{"compound": "indium aluminum nitride In2Al3N5", "space_group": "No. 166", "method": "HSE", "calculated band gap [eV]": 3.56}
{"compound": "intermetallic ScCu4Zn", "space_group": "No. 216", "method": "GGA-PBEsol", "near-Fermi-level density of states (DOS, window half-width ≈ 0.2 eV) [states/eV per atom]": 0.511, "modulus of rigidity (Hill average) [GPa]": 57.95, "E_Hill [GPa]": 151.9, "stiffness matrix element C11 [GPa]": 192.3, "stiffness matrix element C12 [GPa]": 104.0, "stiffness matrix element C44 [GPa]": 69.48}
{"compound": "Ta4CN", "space_group": "I-4m2", "method": "GGA-PBEsol", "remark": "doubtful", "ab-plane electron-phonon resistivity at 300 K [micro-ohm cm]": 78.01, "phonon-induced electrical resistivity in the c direction at 300 K [micro-ohm cm]": 239.6, "electron-phonon coupling constant λ": 1.251, "electron mean free path λ (300 K) [nm]": 1.343}
{"compound": "cobalt aluminum germanide Co5Al4Ge", "space_group": "No. 123", "system": "+1% [001] uniaxial strain", "method": "GGA-PBEsol", "near-Fermi-level density of states (DOS, window half-width ≈ 0.2 eV) [states/eV per atom]": 0.499, "spin polarization near E_F [%]": 23.51, "highest spin magnetic moment among all atomic sites [μB]": 0.557, "strain energy [meV atom⁻¹]": 0.527, "uniaxial stress σ (positive in tension) [GPa]": 1.718}
{"compound": "Ge2Sn5Si", "space_group": "Cmm2", "system": "-1.5% biaxial strain in the (001) plane", "method": "r²SCAN", "unit-cell parameter a [angstrom]": 4.320, "b-axis lattice constant [angstrom]": 10.95, "lattice parameter c [angstrom]": 10.55, "density ρ [g/cm³]": 5.104, "⟨d_NN⟩ [angstrom]": 2.605, "min. Si–1NN distance [angstrom]": 2.607}
{"compound": "intermetallic CaPdAuZn", "space_group": "No. 160", "method": "r²SCAN", "ab-plane electron-phonon resistivity at 300 K [micro-ohm cm]": 8.257, "phonon-induced electrical resistivity in the c direction at 300 K [micro-ohm cm]": 23.53, "electron-phonon coupling constant λ": 0.326, "electron mean free path λ (300 K) [nm]": 12.52}
{"compound": "Sr3Sc2O5S", "space_group": "No. 123", "method": "MACE-MPA-0 (machine-learned potential)", "formation energy from the elements [eV per atom]": -3.08}
{"compound": "SnPb4Se4Te", "space_group": "No. 160", "experiment": "SnPb4Se4Te (alloy, Fm-3m): band gap = 0.14 eV (300 K, handbook value)", "method": "DFT-LDA", "remark": "doubtful: the gap is so narrow that the bands may be crossed or inverted", "calculated band gap [eV]": 0.09}
{"compound": "lutetium tantalum oxide LuTaO4", "space_group": "No. 36", "method": "HSE", "remark": "without LO-TO splitting", "ω_max(Γ) [1/cm]": 938}
{"compound": "intermetallic DyAu3Ga2", "space_group": "No. 191", "method": "MACE-MPA-0 (machine-learned potential)", "formation energy from the elements [eV per atom]": -0.39}
{"compound": "intermetallic MnCo4Ga3", "space_group": "No. 166", "system": "(0001) plane strained biaxially by -2.4%", "method": "SevenNet-0 (machine-learned potential)", "strain energy [meV atom⁻¹]": 16.48, "half-trace of the in-plane stress tensor (compression negative) [GPa]": -9.354}
{"compound": "barium tungsten selenide BaWSe4", "space_group": "No. 141", "system": "(001) plane strained biaxially by -1%", "method": "HSE", "calculated minimum direct energy gap [eV]": 1.666}
{"compound": "Ti3WPt2", "space_group": "P4/mmm", "method": "GGA-PBEsol", "remark": "without LO-TO splitting", "ω_max(Γ) [1/cm]": 298}
{"compound": "barium tin oxide BaSn2O3", "space_group": "No. 15", "method": "GGA-PBEsol", "polycrystalline shear wave velocity [km s⁻¹]": 1.778, "Debye temperature from elastic constants [K]": 217.2}
{"compound": "MgZnGeO4", "space_group": "No. 74", "method": "r2SCAN+D3(BJ)", "m_e* [m_e]": 0.29}
{"compound": "cadmium zinc telluride Cd3ZnTe4", "space_group": "No. 121", "method": "MS-PBEl", "average volume per atom [Å^3/atom]": 33.7}
{"compound": "In5PAs2Sb2", "space_group": "No. 44", "method": "PET-OMat-S (machine-learned potential)", "modulus of rigidity (Hill average) [GPa]": 22.67, "E_Hill [GPa]": 58.08, "Poisson's ratio (Voigt–Reuss–Hill average)": 0.281, "estimated Vickers hardness (empirical correlation) [GPa]": 3.423, "polycrystalline longitudinal elastic wave velocity v_l [km s⁻¹]": 3.764, "polycrystalline shear wave velocity [km s⁻¹]": 2.077}
{"compound": "intermetallic LaCd", "space_group": "No. 63", "method": "HSE", "lowest Γ-point phonon frequency excluding acoustic modes (imaginary reported as negative) [1/cm]": 65.79}
{"compound": "In3GaP2As2", "space_group": "No. 38", "system": "[100], [010] shear strain component = +3.38%", "method": "GW (G₀W₀@HSE06)", "calculated minimum direct energy gap [eV]": 0.915}
{"compound": "MgZn4S3Se2", "space_group": "No. 160", "system": "+3.6% axial strain along [1-100] at fixed cross-section", "method": "r²SCAN", "strain energy [meV atom⁻¹]": 9.229, "uniaxial stress σ (positive in tension) [GPa]": 3.748}
{"compound": "rutile-type WO2", "method": "HISS", "near-Fermi-level density of states (DOS, window half-width ≈ 0.4 eV) [states/eV per atom]": 0.160}
{"compound": "calcium nitride CaN2", "space_group": "No. 139", "system": "constrained to the SrN2 lattice", "method": "HSE12", "calculated band gap [eV]": 0.00}
{"compound": "Fr2Mn2BrCl5", "space_group": "No. 38", "method": "GGA-PBEsol", "remark": "not the ground state", "average volume per atom [Å^3/atom]": 29.2}
{"compound": "GeIn2Te4", "space_group": "No. 166", "method": "rVV10", "near-Fermi-level density of states (DOS, window half-width ≈ 0.2 eV) [states/eV per atom]": 0.314, "modulus of rigidity (Hill average) [GPa]": 11.38, "E_Hill [GPa]": 30.70, "stiffness matrix element C11 [GPa]": 63.14, "stiffness matrix element C12 [GPa]": 28.62, "stiffness matrix element C13 [GPa]": 24.28}